Computed values

α-quartz O2Si in #154, ε_biax = +2% in the (0001) plane, all other strains zero | non-SCC DFTB (tight binding) (remark: without LO-TO splitting) | maximum zone-center phonon frequency (no LO-TO splitting) 1188 cm-1 [experiment: unstrained O2Si (P3221): highest zone-centre phonon 1157 cm⁻¹ (1.5 K, infrared reflectivity fit)]
orthorhombic CrNbO4 in #65 | MACE-MPA-0 (machine-learned potential) (remark: without LO-TO splitting) | maximum zone-center phonon frequency (no LO-TO splitting) 779 cm-1
Se2Sn, nanosheet, -1.2% in-plane uniaxial strain perpendicular to the shortest lattice vector | PBE (remark: without LO-TO splitting) | maximum zone-center phonon frequency (no LO-TO splitting) 252 cm-1
NbMnCoAl in F-43m, -1.5% biaxial strain in the (001) plane, other dimensions held | PBEsol (remark: without LO-TO splitting) | maximum zone-center phonon frequency (no LO-TO splitting) 359 cm-1
Br2Cd, nanosheet | PBE (remark: without LO-TO splitting) | maximum zone-center phonon frequency (no LO-TO splitting) 169 cm-1
MgZnCl4 in P2/m | PET-OMat-S+D3(BJ) (machine-learned potential) (remark: without LO-TO splitting) | maximum zone-center phonon frequency (no LO-TO splitting) 331 cm-1
hcp Pd | GFN1-xTB (tight binding) (remark: without LO-TO splitting) | maximum zone-center phonon frequency (no LO-TO splitting) 182 cm-1
orthorhombic PdSSe in #29, ε_biax = +1.5% in the (001) plane, all other strains zero | rVV10 (remark: without LO-TO splitting) | maximum zone-center phonon frequency (no LO-TO splitting) 339 cm-1
monoclinic InN6Sc5 in #10 | PBE (remark: without LO-TO splitting) | maximum zone-center phonon frequency (no LO-TO splitting) 623 cm-1
P, nanosheet | LDA (remark: without LO-TO splitting) | maximum zone-center phonon frequency (no LO-TO splitting) 555 cm-1
rock-salt SSc in #225, +1.5% isotropic strain within the (111) plane | PET-OMat-S (machine-learned potential) (remark: without LO-TO splitting) | maximum zone-center phonon frequency (no LO-TO splitting) 298 cm-1
monoclinic AgAuSb3 in #5 | MACE-MPA-0 (machine-learned potential) (remark: without LO-TO splitting) | maximum zone-center phonon frequency (no LO-TO splitting) 130 cm-1
tetragonal O2PbSr in #123 | PBE (remark: without LO-TO splitting) | maximum zone-center phonon frequency (no LO-TO splitting) 233 cm-1
tetragonal Ag2B2CY in #139 | PET-OMat-S (machine-learned potential) (remark: without LO-TO splitting) | maximum zone-center phonon frequency (no LO-TO splitting) 1455 cm-1
tetragonal HIKNa in #99 | SevenNet-l3i5+D3(BJ) (machine-learned potential) (remark: without LO-TO splitting) | maximum zone-center phonon frequency (no LO-TO splitting) 676 cm-1
anatase-type O2Zr, lattice fixed to that of SnO2 | PET-OMAD-S+D3(BJ) (machine-learned potential) (remark: without LO-TO splitting) | maximum zone-center phonon frequency (no LO-TO splitting) 623 cm-1 [experiment: unstrained O2Zr (monoclinic, P21/c): highest zone-centre phonon 757 cm⁻¹ (highest Raman-active mode, Raman spectroscopy)]
tetragonal Bi2O2Se in #139, uniaxial strain ∥ [001]: -1.5% | PBEsol (remark: without LO-TO splitting) | maximum zone-center phonon frequency (no LO-TO splitting) 442 cm-1
triclinic Pb5SiSn6 in #1 | PET-OMat-S (machine-learned potential) (remark: without LO-TO splitting) | maximum zone-center phonon frequency (no LO-TO splitting) 271 cm-1
wurtzite SZn | PW91 (remark: without LO-TO splitting) | maximum zone-center phonon frequency (no LO-TO splitting) 339 cm-1 [experiment: SZn (F-43m): highest zone-centre phonon 276.9 cm⁻¹ (inelastic neutron scattering at room temperature)]
CaF2-type NiSi2, uniaxial strain ∥ [001]: -1.5% | PBEsol (remark: without LO-TO splitting) | maximum zone-center phonon frequency (no LO-TO splitting) 348 cm-1
Cu2GeSiO6 in R3 | MACE-MPA-0 (machine-learned potential) (remark: without LO-TO splitting) | maximum zone-center phonon frequency (no LO-TO splitting) 661 cm-1
RbSr2AsI2 in P-6m2 | PBE (remark: without LO-TO splitting) | maximum zone-center phonon frequency (no LO-TO splitting) 169 cm-1
α-quartz-type BeF2, +1.5% isotropic strain within the (0001) plane | PBEsol (remark: without LO-TO splitting) | maximum zone-center phonon frequency (no LO-TO splitting) 852 cm-1
R8 Ge | LDA (remark: without LO-TO splitting) | maximum zone-center phonon frequency (no LO-TO splitting) 269 cm-1 [experiment: Ge (diamond, Fd-3m): highest zone-centre phonon 300.7 cm⁻¹ (single crystal, 298 K, Raman scattering)]
BaHgF4 in R-3m | PBEsol (remark: without LO-TO splitting) | maximum zone-center phonon frequency (no LO-TO splitting) 321 cm-1
trigonal Te, uniaxial strain ∥ [0001]: +1.2% | r2SCAN+rVV10 (remark: without LO-TO splitting) | maximum zone-center phonon frequency (no LO-TO splitting) 135 cm-1 [experiment: unstrained Te (crystalline tellurium (helical chains), P3121): highest zone-centre phonon 144 cm⁻¹ (Raman spectroscopy)]
D022 TaAl3 in I4/mmm | PET-OMat-S (machine-learned potential) (remark: without LO-TO splitting) | maximum zone-center phonon frequency (no LO-TO splitting) 348 cm-1
PtS4Ta, nanosheet | PBE (remark: without LO-TO splitting) | maximum zone-center phonon frequency (no LO-TO splitting) 327 cm-1
wurtzite InSb, uniaxial strain ∥ [1-100]: +1.5% | PBEsol (remark: doubtful: differences from other cells or methods may come from unequal k-meshes, smearings or other settings; without LO-TO splitting) | maximum zone-center phonon frequency (no LO-TO splitting) 174 cm-1 [experiment: unstrained InSb (F-43m): highest zone-centre phonon 184.8 cm⁻¹]
Hf2ZrSe6 in P-3m1, +1.6% biaxial strain in the (0001) plane | SevenNet-0+D3(BJ) (machine-learned potential) (remark: without LO-TO splitting) | maximum zone-center phonon frequency (no LO-TO splitting) 238 cm-1
tetragonal In6LaLi in #123, uniaxial strain ∥ [110]: +3% | r²SCAN (remark: doubtful: the k-mesh, or the interpolation on it, may be too coarse; without LO-TO splitting) | maximum zone-center phonon frequency (no LO-TO splitting) 216 cm-1
orthorhombic CdClHgP in #25, -1.2% isotropic strain within the (010) plane | MACE-MPA-0 (machine-learned potential) (remark: without LO-TO splitting) | maximum zone-center phonon frequency (no LO-TO splitting) 363 cm-1